Computed values

beta-SiBr4 (at 1 GPa) was studied in PBEsol+D3(BJ), where its hole effective mass (harmonic mean over directions) equals 3.025 m0.
CaMg2PBi (space group P3m1) was studied in MACE-MPA-0+D3(BJ) (machine-learned potential), where its volume per atom equals 25 A^3/atom.
rock-salt SiC (space group Fm-3m) was studied in PBE, where its bulk elastic modulus equals 234 GPa. Experimentally, SiC (β, F-43m) has a bulk modulus of 220 GPa.
L10 ZnPt (space group P4/mmm) was studied in PBEsol, where its volume per atom equals 14 A^3/atom. In experiments on it, the volume is 14.40 Å³/atom (diffraction).